First-principles data

According to r2SCAN, Tm2AlSi2 (Immm) has a mean E_vac for a set of vacancies of 2.07 eV.

According to r2SCAN, NiOs (P4/mmm) has a compression modulus of 324 GPa.

At the HSE06+D3 level, GeRbSe₄Sm (P2₁2₁2₁) (remark: 4f levels left out) shows a theoretical smallest direct gap of 2.51 eV and a theoretical SOC-corrected band gap of 2.38 eV. Measurements on it find a band gap of 2.2 eV.

At the r²SCAN+rVV10 level, Ba2IrO4 (I4/mmm) shows a V/N of 15.2 Å^3/atom.

At the r²SCAN+U level, the (010) Ni₂O₉V₄ surface (Cc) shows an energy of adsorption E_ad of H bound to an anion of -0.96 eV.

At the r2SCAN level, the (110) Cu₂ZnZr surface (Fm3̄m) (remark: on (110), O next to Zr, H to Cu and Zr) shows an E_a(H₂O* dissociation, r2SCAN) of 0.37 eV, an adsorption energy ΔE_ads of H₂O dissociated into neighboring fragments, calculated with r2SCAN of -2.55 eV and a transition-state energy E_TS for dissociative adsorption of H₂O (r²SCAN) of -0.731 eV.

According to r²SCAN+rVV10, the (103) AgBaInSn₂ surface (I4̄m2) has a specific surface energy of 0.57 J/m^2.

At the r²SCAN+U level, GeNiO₃ (R3̄) shows a shear modulus G of 106 GPa and a modulus of elasticity in tension of 273 GPa.

At the r²SCAN+rVV10 level, MnGe2Se4 (R-3m) shows an interlayer sliding barrier of 1.38 meV/Å^2.

According to HSE06, Hf₇O₅₆P₁₆W (P1) has a theoretical energy gap of 2.00 eV.

According to PBEsol, the (101̄2) AlSc₄Tl surface (P6̄m2) has a specific surface energy of 1.40 J/m^2.

According to r²SCAN, of the electrons alone, at long wavelengths, NOTa (C2/m) has an optical anisotropy Δn of 0.226 and a n of 2.593.

At the r²SCAN, against HSE06's band edges level, interstitial Ag in HfO2 (Pca21) shows a donor CTL below the CB minimum of 1.76 eV, an acceptor level above the VBM of 4.33 eV and a distance of the deepest charge transition level from the closer band edge of 1.76 eV.

At the r²SCAN+rVV10 level, chalcopyrite AgAlTe₂ shows a V/N of 30.2 Å^3/atom. In experiments on it, the volume is 29.31 Å³/atom (diffraction).

According to r2SCAN, the (211) surface of CaAu4Sn12 (Im-3) has a specific surface energy of 0.63 J/m^2.

At the r2SCAN level, Ni4Ga3Ge (R3) shows a root-mean-square band velocity at E_F of 5.78 10⁵ m/s, a plasma energy along the a direction of 4.09 eV, a plasma frequency along the b axis of 4.09 eV and an ω_p,c of 4.26 eV.